Task: estimate the HSE06 hybrid DFT result for Mn2CrO4 [C2/c, No. 15].
Answer: calculated maximum bandgap in the neighbourhood of the Fermi energy 2.494 eV, calculated gap between the highest occupied and lowest unoccupied levels 2.494 eV and highest spin moment of any atom 4.470 μ_B

Q: What does DFT (PBE) give for substitutional Sb on the S site (Sb_S) in sulvanite-type Cu3TaS4 (1-in-16 replacement) (remark: doubtful: the moment doesn't fit the electron count, so bands are partly filled on this k-mesh)?
A: The calculated maximum bandgap in the neighbourhood of the Fermi energy is 1.524 eV and the calculated gap between the highest occupied and lowest unoccupied levels is 0.000 eV.
When undoped Cu3TaS4 (P-43m) is measured, the optical gap is 2.7 eV (at an unstated temperature, by optical absorption).

Q: What does DFT (PBEsol) give for KNaTa2O6 [P4/mmm, No. 123]?
A: The calculated maximum bandgap in the neighbourhood of the Fermi energy is 2.210 eV and the calculated gap between the highest occupied and lowest unoccupied levels is 2.210 eV.

Task: estimate the r²SCANh result for K2AgBi [Cmcm].
Answer: calculated maximum bandgap in the neighbourhood of the Fermi energy 1.443 eV and calculated gap between the highest occupied and lowest unoccupied levels 1.443 eV